Calculated properties

Within BEEF-vdW, CoPd2Ni9 (P4/mmm) is found to have a magnetization M of 0.68 μB/atom.
Sb (C2/m) was studied in BEEF-vdW, where its incompressibility equals 27 GPa. Experiment gives Sb (R-3m) a bulk modulus of 40.4 GPa (piston-cylinder compression).
Within PBEsol, InCrGaF6 (C2) is found to have a Voigt–Reuss–Hill shear modulus of 11.31 GPa, an isotropic Young's modulus in the Voigt–Reuss–Hill (VRH) scheme of 30.21 GPa, a largest local spin magnetic moment μ_spin of 3.226 Bohr magnetons, a Poisson's ratio νH in the Hill approximation of 0.336, a vL (polycrystal) of 3.414 km/s and a polycrystalline shear wave velocity of 1.696 km/s.
Within SCAN0, Rb2CaMgSb2 (P-4m2) (+1% [001] uniaxial strain) is found to have an average volume per atom of 37.1 Å3/atom.
C14H12F12I2N2 (P-1) was studied in rVV10, where its minimum optical phonon frequency ω_min at the Γ point (imaginary modes negative) equals 29.61 cm-1.
Within HSE06, Cr2MoVN4 (P-6m2) is found to have an average volume per atom of 8.5 Å3/atom.
Ta12Os3Ru (I4/mmm) was studied in PBEsol, where its average volume per atom equals 16.6 Å3/atom.
Within PBEsol, Ba2Pt3CuSn4 (P-4m2) is found to have an average volume per atom of 23.5 Å3/atom.
Within PBEsol, delafossite CuGaO2 (+0.75% [11-20] uniaxial strain) is found to have an average volume per atom of 11.0 Å3/atom. Measurements on unstrained CuGaO2 (R-3m) find a volume of 11.32 Å³/atom (diffraction).
Hf2Nb2B3 (C2/m) was studied in r2SCAN, where its average volume per atom equals 14.7 Å3/atom.
Pb3CdSe2Te2 (R-3m) was studied in PBEsol, where its average volume per atom equals 29.1 Å3/atom.
CsNa2Sb (Fm-3m) was studied in RPA@r2SCAN (remark: doubtful: it includes the strain energy of another functional's geometry), where its E_f equals -0.53 eV atom⁻¹.
2H-NbS2 was studied in RPA@r2SCAN (remark: doubtful: a label or description may not fit the structure that was computed), where its E_f equals -1.23 eV atom⁻¹. In the lab, NbS2 (phase not stated) shows a formation enthalpy of -1.23 eV/atom (298.15 K).
Within GFN1-xTB (tight binding), In5AlP4As2 (P3m1) ((11-20) biaxial strain, ε = +3%) is found to have an average volume per atom of 26.8 Å3/atom.
M'-type ErTaO4 was studied in HSE06, where its magnetization M equals 0.50 μB/atom.
CdHgZn2Te4 (Pm) was studied in Stillinger-Weber (force field) (remark: without LO-TO splitting), where its highest Γ-point phonon frequency equals 269 cm-1.
Within PBEsol, LaBiS (P4/nmm) is found to have a refractive index n (λ = 193 nm) of 1.490 and a k at 193 nm of 2.328.
Within r2SCAN+SOC, Cu3In (Fm-3m) is found to have an average volume per atom of 13.8 Å3/atom.
Within PBEsol, RbKAg2Te2 (P-3m1) is found to have an average volume per atom of 32.1 Å3/atom.
beta-InSe ((0001) biaxial strain, ε = +2%) was studied in r2SCAN+D3(BJ), where its minimum optical phonon frequency ω_min at the Γ point (imaginary modes negative) equals 16.83 cm-1.
Within HSE06, Ta2O5 (C2/m) ((010) biaxial strain, ε = -0.75%) is found to have a computed band gap of 4.71 eV. Experimentally, unstrained Ta2O5 (phase not stated) has a band gap of 4.0 eV.
HgZnSeTe (Pmn21) (-1% [100] uniaxial strain) was studied in HSE06 (remark: doubtful), where its computed band gap equals 0.45 eV.
Within MN12-L, W3Si4 (I4/mmm) is found to have a DOS near EF (about ±0.2 eV) of 0.175 states/eV per atom.
Li2ScAlO4 (R-3m) was studied in PBEsol, where its average volume per atom equals 11.1 Å3/atom.
Within HSE06, GaAl2P3 (P3m1) is found to have a computed band gap of 2.30 eV.
Within r2SCAN, CoRu5Sn6 (C2/m) is found to have an E_f of -0.04 eV atom⁻¹.
Within MACE-MPA-0 (machine-learned potential), Ba4CuAgSb2O8 (I4/mmm) is found to have an E_f of -1.63 eV atom⁻¹.
VW8 (I4/mmm) (+5.4% [100]/[001] shear strain) was studied in SevenNet-0 (machine-learned potential), where its strain-induced change in total energy equals 4.240 meV atom⁻¹ and its shearing stress equals 1.815 GPa.
Within r2SCAN, Nb7Ge (I4/mmm) (+3% [110] uniaxial strain) is found to have a cell parameter a of 4.691 Å, a cell parameter along the c axis of 12.94 Å, a mass per unit volume of 8.440 g cm⁻³, an average nearest-neighbor distance of 2.843 Å, a shortest bond length from Ge to its first coordination sphere of 2.858 Å and a d_max from Ge to its first coordination shell of 2.858 Å.
Cd3Be2S5 (Imm2) (lattice parameters set to Cd3Be2Se5 values) was studied in PET-OMat-S (machine-learned potential), where its Voigt–Reuss–Hill shear modulus equals 20.84 GPa, its isotropic Young's modulus in the Voigt–Reuss–Hill (VRH) scheme equals 50.90 GPa, its Poisson's ratio νH in the Hill approximation equals 0.221, its vL (polycrystal) equals 4.052 km/s, its polycrystalline shear wave velocity equals 2.425 km/s and its θD from the mean sound velocity equals 276.4 K.
Within TPSS, Ca2Si3O8 (C2/m) is found to have a computed lowest direct band-gap energy E_dir of 5.119 eV.
C8H14O6Te2 (P-1) was studied in OFR2 (remark: doubtful: it includes the strain energy of another functional's geometry), where its E_f equals -0.40 eV atom⁻¹.